## Na2CO3 (C2/m, #12)
PBE results
volume: 12.0 Å³/atom
lab value: volume 11.52 Å³/atom (diffraction)

## VCr2AlO6 (R3, #146), +2% biaxial strain in the (0001) plane
PBE results
remark: not the ground state
net magnetic moment: 0.80 μB/atom

## beta-Ge3N4 (P63/m), -1.5% biaxial strain in the (0001) plane
PBE results
remark: doubtful: it includes the strain energy of another functional's geometry
energy relative to the unstrained cell: 20.87 meV/atom

## 2H-CuGaO2 (P6_3/mmc, #194)
LDA results
calculated band gap: 1.00 eV
lab value: CuGaO2 (phase not stated): optical gap 3.6 eV (direct absorption edge, at F and L points)

## Ta2Mo2S5Se3 (Pm, #6), +1.5% shear strain between [100] and [010]
PBE+D3(BJ) results
remark: doubtful
density of states within about 0.4 eV of the Fermi level: 0.462 states/eV per atom

## FeGeO3 (C2/c, #15)
HSE03 results
net magnetic moment: 0.80 μB/atom

## SrRuO3 (I4/mcm)
PBEsol results
net magnetic moment: 0.32 μB/atom
lab value: SrRuO3 (orthorhombic perovskite, Pnma): saturation moment per atom 0.28 μB

## TiTaVN3 (Imm2, #44)
AM05 results
formation energy: -1.53 eV/atom

## WSnS2Te2 (Imm2, #44), +1% biaxial strain in the (100) plane, other dimensions held
PBEsol results
mean distance to the nearest neighbour: 2.555 Å
shortest distance from Sn to its first shell of neighbours: 2.634 Å
longest distance from Sn to its first shell of neighbours: 3.115 Å

## Rb3Au3Sb2 (R-3m, #166), -2.25% uniaxial strain along [0001]
RPBE results
mean electron effective mass: 0.40 m_e

## NbMo2 (P-3m1, #164), +1.5% shear strain between [1-100] and [0001]
PET-OMat-S (machine-learned potential) results
lowest optical phonon at the zone centre (negative if imaginary): 196.6 cm⁻¹

## HfPtSe4 (P2/m, #10), -1.2% biaxial strain in the (100) plane
PBE+D3(BJ) results
longest distance from Se to its first shell of neighbours: 2.659 Å
strain normal to the (100) plane: 1.050 %

## Pb3ZrTi2O9 (P4/mmm, #123)
PBE results
volume: 13.3 Å³/atom

## SiGe (P6_3/mmc, #194)
RPBE results
density of states within about 0.2 eV of the Fermi level: 0.351 states/eV per atom
mean Fermi velocity: 11.88 10⁵ m/s

## Ti4C3Si MAX phase
PBEsol results
remark: doubtful
density of states within about 0.4 eV of the Fermi level: 0.249 states/eV per atom

## ReMoS3Se (P3m1, #156)
PBE results
net magnetic moment: 0.02 μB/atom

## GaAlSe3 (Imma, #74)
PBEsol results
density: 5.189 g/cm³
mean distance to the nearest neighbour: 2.445 Å
lattice constant a: 6.902 Å
lattice constant b: 10.17 Å
lattice constant c: 6.087 Å
mean distance from the Se site to its first shell of neighbours: 2.528 Å

## HfSiC2 (R3m)
PET-OMAD-S (machine-learned potential) results
volume: 13.0 Å³/atom

## Sr2ZrTiO6 (I4/m, #87)
PBEsol results
static dielectric constant: 73.9

## ilmenite NaNbO3
HSE06@PBE results
calculated band gap: 6.04 eV
lab value: NaNbO3 (perovskite, Pbcm): band gap 3.3 eV

## KCuH3 (I4/mcm), +2.4% uniaxial strain along [110], other dimensions held
r2SCAN results
remark: doubtful: the cells may differ in a second way, such as a distortion that only some of them made, so their differences needn't come from the stated change
energy relative to the unstrained cell: -0.320 meV/atom
uniaxial stress, positive in tension: 0.481 GPa

## RuO2 (P4_2/mnm, #136), -1.2% biaxial strain in the (001) plane
PBEsol results
volume: 10.1 Å³/atom
lab value: unstrained RuO2 (P42/mnm): volume 10.45 Å³/atom (diffraction)

## CoNiCuAl3 (Pm, #6), -2.25% biaxial strain in the (010) plane
PBEsol results
lattice constant a: 6.340 Å
lattice constant b: 2.957 Å
lattice constant c: 7.983 Å
density: 6.160 g/cm³
mean distance to the nearest neighbour: 2.460 Å
shortest distance from Al to its first shell of neighbours: 2.439 Å

## beta′-AgZn (Pm-3m, #221)
PBEsol results
density: 9.498 g/cm³
mean distance to the nearest neighbour: 2.700 Å
lattice constant a: 3.117 Å
mean distance from the Ag site to its 8 nearest neighbours: 2.700 Å
lab value: a = 3.15 Å (β, CsCl type)

## InGaN2 (P-4m2, #115)
PBE results
volume: 13.8 Å³/atom

## Fe6CoMnNi2 (P4mm)
PBEsol results
remark: doubtful
density: 8.799 g/cm³
mean distance to the nearest neighbour: 2.441 Å
lattice constant a: 2.441 Å
lattice constant c: 17.93 Å
mean distance from the Mn site to its 12 nearest neighbours: 2.449 Å

## Ca3P2O8 (R-3m)
PBEsol results
formation energy: -2.98 eV/atom
lab value: Ca3P2O8 (phase not stated): formation enthalpy -989 kcal/mol, or -3.3 eV/atom (298 K)

## AsCl3 (R-3, #148), at 1 GPa
rev-vdW-DF2 results
calculated band gap: 3.18 eV

## TiS2 (P-3m1), +1.5% biaxial strain in the (0001) plane, other dimensions held
PBEsol results
remark: doubtful
density of states within about 0.2 eV of the Fermi level: 0.172 states/eV per atom

## Pb2MnHgO4 (P4/mmm), at 5 GPa
PBE results
lattice constant a: 3.700 Å
lattice constant c: 9.337 Å
density: 9.533 g/cm³
mean distance to the nearest neighbour: 2.172 Å
shortest distance from Hg to its first shell of neighbours: 2.746 Å
longest distance from Hg to its first shell of neighbours: 2.746 Å

## InGa3P4 (R3m, #160), +3% biaxial strain in the (0001) plane
PBEsol results
lattice constant a: 4.036 Å
lattice constant c: 38.02 Å
density: 4.160 g/cm³
mean distance to the nearest neighbour: 2.385 Å
shortest distance from Ga to its first shell of neighbours: 2.348 Å
longest distance from Ga to its first shell of neighbours: 2.438 Å

## AlB3P4 (P-43m, #215)
LDA results
lattice constant a: 4.752 Å
density: 2.836 g/cm³
mean distance to the nearest neighbour: 2.036 Å
shortest distance from Al to its first shell of neighbours: 2.214 Å
longest distance from Al to its first shell of neighbours: 2.214 Å